Computed values

Crystal & Symmetry & Theory & Volume [Å³ per atom] & measured \\
\hline
CO2 & I-42d & PBEsol & 7.6 & CO2 (Pa-3): volume = 14.82 Å³/atom (150 K, diffraction) \\